- epsilon-In2S3, temperature: 300: HSE06 hybrid DFT BTE-predicted c-direction phonon thermal conductivity κph at 300 K in HSE06 3.98 W/mK
- Ge2 Te3 (space group C2/m), temperature: 300: HSE06+D3 BTE-predicted c-direction phonon thermal conductivity κph at 300 K in HSE06 0.56 W/mK
- Te1 Zn1, temperature: 300: HSE06 hybrid DFT BTE-predicted c-direction phonon thermal conductivity κph at 300 K in HSE06 17.26 W/mK [experimental value: thermal conductivity = 0.18 W/(cm K) (300 K, lattice part)]
- Ba1 Nb2 O6 (space group Pbam), temperature: 300: HSE06 hybrid DFT BTE-predicted c-direction phonon thermal conductivity κph at 300 K in HSE06 6.28 W/mK
- CaGeO3 perovskite (space group Pnma), temperature: 300: HSE06 hybrid DFT BTE-predicted c-direction phonon thermal conductivity κph at 300 K in HSE06 9.44 W/mK
- farringtonite (Mg3(PO4)2), temperature: 300: HSE06 hybrid DFT BTE-predicted c-direction phonon thermal conductivity κph at 300 K in HSE06 7.54 W/mK
- brownmillerite Ca2Al2O5, temperature: 300: HSE06 hybrid DFT BTE-predicted c-direction phonon thermal conductivity κph at 300 K in HSE06 5.62 W/mK
- Al1 F1 Ge1 Sr1 (space group P3m1), temperature: 300, grain: 20: HSE06 hybrid DFT BTE-predicted c-direction phonon thermal conductivity κph at 300 K in HSE06 3.41 W/mK
- double perovskite Sr2CaWO6 (space group P2_1/c), temperature: 300: HSE06 hybrid DFT BTE-predicted c-direction phonon thermal conductivity κph at 300 K in HSE06 2.64 W/mK
- Al1 Mg1 O4 Sc1 (space group R3m), temperature: 300: HSE06 hybrid DFT BTE-predicted c-direction phonon thermal conductivity κph at 300 K in HSE06 19.39 W/mK [experimental value: Al1 Mg1 O4 Sc1 (R-3m): thermal conductivity = 6.2 W/(m K) (295 K, dc heated bar)]
- As1 Cu1 Ge1 S1 (space group Pmn2_1), temperature: 300: HSE06 hybrid DFT BTE-predicted c-direction phonon thermal conductivity κph at 300 K in HSE06 8.21 W/mK
- Ag1 Al5 S8 (space group F-43m), temperature: 300: HSE06 hybrid DFT BTE-predicted c-direction phonon thermal conductivity κph at 300 K in HSE06 3.23 W/mK
- CuMg2AlS4 (space group I-42m), temperature: 300: HSE06 hybrid DFT BTE-predicted c-direction phonon thermal conductivity κph at 300 K in HSE06 5.57 W/mK
- O1 Se1 Th1 (space group P4/nmm), temperature: 300: HSE06 hybrid DFT BTE-predicted c-direction phonon thermal conductivity κph at 300 K in HSE06 4.79 W/mK
- Cd3ZnSe4 (space group P-43m), temperature: 300: HSE06 hybrid DFT BTE-predicted c-direction phonon thermal conductivity κph at 300 K in HSE06 6.88 W/mK
- C1 Lu2 N2 O2 (space group P-3m1), temperature: 300: HSE06 hybrid DFT BTE-predicted c-direction phonon thermal conductivity κph at 300 K in HSE06 5.48 W/mK
- ordered InSb0.25P0.75 (space group Amm2), temperature: 300: HSE06 hybrid DFT BTE-predicted c-direction phonon thermal conductivity κph at 300 K in HSE06 15.59 W/mK
- zircon-type LuVO4 (space group I4_1/amd), temperature: 300: HSE06 hybrid DFT BTE-predicted c-direction phonon thermal conductivity κph at 300 K in HSE06 7.39 W/mK [experimental value: thermal conductivity = 8 W/(m K) (single crystal, along c, undoped, approximate literature average)]
- Cu3VTe3Se (space group R3m), temperature: 300: HSE06 hybrid DFT BTE-predicted c-direction phonon thermal conductivity κph at 300 K in HSE06 4.79 W/mK
- ordered Hg0.8Zn0.2S (space group R3m), temperature: 300: HSE06 hybrid DFT BTE-predicted c-direction phonon thermal conductivity κph at 300 K in HSE06 0.87 W/mK
- Cu2 Ge1 Hg1 S3 Se1 (space group Cm), temperature: 300: HSE06 hybrid DFT BTE-predicted c-direction phonon thermal conductivity κph at 300 K in HSE06 1.69 W/mK
- Ba1 Li1 Sb1 (space group P6_3/mmc), temperature: 300: HSE06 hybrid DFT BTE-predicted c-direction phonon thermal conductivity κph at 300 K in HSE06 3.04 W/mK
- Bi1 Lu1 Te3 (space group R3m), temperature: 300: HSE06+D3 BTE-predicted c-direction phonon thermal conductivity κph at 300 K in HSE06 1.76 W/mK
- AgZn2InS4 (space group I-4), temperature: 300, grain: 20: HSE06 hybrid DFT BTE-predicted c-direction phonon thermal conductivity κph at 300 K in HSE06 4.95 W/mK
- O8 Sr1 Te3 (space group C2/c), temperature: 300: HSE06 hybrid DFT BTE-predicted c-direction phonon thermal conductivity κph at 300 K in HSE06 5.97 W/mK
- Ca2 Hf7 O16 (space group R-3), temperature: 300: HSE06 hybrid DFT BTE-predicted c-direction phonon thermal conductivity κph at 300 K in HSE06 4.27 W/mK
- Al2 Ga2 O9 Sb2 (space group Pbam), temperature: 300: HSE06 hybrid DFT BTE-predicted c-direction phonon thermal conductivity κph at 300 K in HSE06 6.37 W/mK
- zircon-type ScVO4 (space group I4_1/amd), temperature: 300: HSE06 hybrid DFT BTE-predicted c-direction phonon thermal conductivity κph at 300 K in HSE06 3.49 W/mK
- Ga2 O5 Zn2 (space group R3m), temperature: 300: HSE06 hybrid DFT BTE-predicted c-direction phonon thermal conductivity κph at 300 K in HSE06 8.54 W/mK
- O1 Te1 Zr1 (space group P4/nmm), temperature: 300: HSE06+D3 BTE-predicted c-direction phonon thermal conductivity κph at 300 K in HSE06 2.81 W/mK
- ZrSeS (space group P3m1), temperature: 300: HSE06+D3 BTE-predicted c-direction phonon thermal conductivity κph at 300 K in HSE06 4.32 W/mK
- Hg4BeSe5 (space group I-4), temperature: 300: HSE06 hybrid DFT BTE-predicted c-direction phonon thermal conductivity κph at 300 K in HSE06 0.97 W/mK